DFT results

According to r²SCAN, aluminum nitride [P63/mmc] has a theoretical density of 4.05 g/cm3, a formation energy with respect to competing phases of 341 meV per atom and a crystal binding energy relative to isolated atoms of 5.48 eV/atom. When AlN (2H, P63mc) is measured, the density is 3.26 g/cm³. When AlN (wurtzite, P63mc) is measured, the cohesive energy is 5.83 eV per atom.
According to r²SCAN, Cu2ZrRuO6 [P21] has a largest site-resolved magnetic moment of 0.99 Bohr magnetons and a μ_0M_s of 0.00 T.
At the r²SCAN level, ReMnGe2 [P21] shows a theoretical density of 11.02 g/cm3, a formation energy with respect to competing phases of 67 meV per atom, a crystal binding energy relative to isolated atoms of 4.64 eV/atom and a total DOS at the Fermi energy of 0.18 per eV per atom.
According to r²SCAN, CoFe2GeTe2 [R3m] (remark: the magnetic order is undecided) has a net magnetization of 0.00 μB per atom.
According to r²SCAN, ordered NiCoSe0.5S3.5 [P1] has a volume per atom of 15.1 A^3/atom.
At the r²SCAN+rVV10 level, AlNbIrTe5 [P21/m] shows a volume per atom of 27.7 A^3/atom.
According to r²SCAN, Gd3Nb4O3 [C2/m] has a formation energy per atom of -1.78 eV/atom.
According to r²SCAN, Ba3Sc2P4 [Pnna] has a theoretical density of 3.75 g/cm3, a formation energy with respect to competing phases of 94 meV per atom and a crystal binding energy relative to isolated atoms of 4.44 eV/atom.
At the r²SCAN level, Zr2MnB6 [Pbam] shows a theoretical density of 5.91 g/cm3, a formation energy with respect to competing phases of 17 meV per atom, a crystal binding energy relative to isolated atoms of 6.56 eV/atom and a total DOS at the Fermi energy of 0.15 per eV per atom.
According to r²SCAN+rVV10, La2FeTe4 [I-4m2] has a theoretical density of 6.00 g/cm3, a formation energy with respect to competing phases of 131 meV per atom, a crystal binding energy relative to isolated atoms of 4.62 eV/atom and a total DOS at the Fermi energy of 0.31 per eV per atom.
According to r²SCAN+rVV10, GeAs2Se5 [P21] has a theoretical density of 4.77 g/cm3, a formation energy with respect to competing phases of 25 meV per atom and a crystal binding energy relative to isolated atoms of 3.14 eV/atom.
According to r²SCAN, WNiSi [Pnma] has a theoretical density of 11.95 g/cm3, a crystal binding energy relative to isolated atoms of 6.12 eV/atom and a total DOS at the Fermi energy of 0.308 per eV per atom.
At the r²SCAN level, K2TlBi2F10 [Pmmm] shows a net magnetization of 0.00 μB per atom.
According to r²SCAN+U+rVV10, Mn2HfSi2O9 [Cm] has a bulk modulus of 75 GPa.
At the HSEsol level, barium trisulfide [P-421m] shows a calculated band gap of 2.37 eV. Experiment gives BaS3 (P-421m) a band gap of 2.51 eV (nanostructure, diffuse reflectance).
According to r²SCAN, AcRhO3 [Pm-3m] has a relative mass loss Δm/m_0 for the first O2 release step of 6.3 %.
According to r²SCAN+rVV10, a (11-20)-oriented surface of nitrogen dioxide [R-3] has a surface formation energy of 0.03 J/m2.
At the r²SCAN+rVV10 level, AgNbSiS4 [Pmma] shows a theoretical density of 4.36 g/cm3, a formation energy with respect to competing phases of 128 meV per atom, a crystal binding energy relative to isolated atoms of 4.60 eV/atom and a total DOS at the Fermi energy of 0.19 per eV per atom.
According to r²SCAN, a (102)-oriented surface of BaB2C2 [I4/mcm] has a surface formation energy of 1.05 J/m2.
According to r²SCAN, ScNi2Al [P63/mmc] has a formation energy per atom of -0.58 eV/atom.
At the r²SCAN+rVV10 level, Ti2VSiP5 [P21/m] shows a formation energy per atom of -0.77 eV/atom.
At the r²SCAN level, Co4Sn5 [C2/m] (remark: the magnetic order is undecided) shows a net magnetization of 0.78 μB per atom.
According to DD-r²SCANH, B2S3 [I213] has a lowest direct band-to-band transition energy minus band gap in DD-r2SCANH of 0.10 eV.
At the r²SCAN level, the (11-23) surface of Ca3TbAlTi3O12 [R3] shows a surface formation energy of 0.98 J/m2.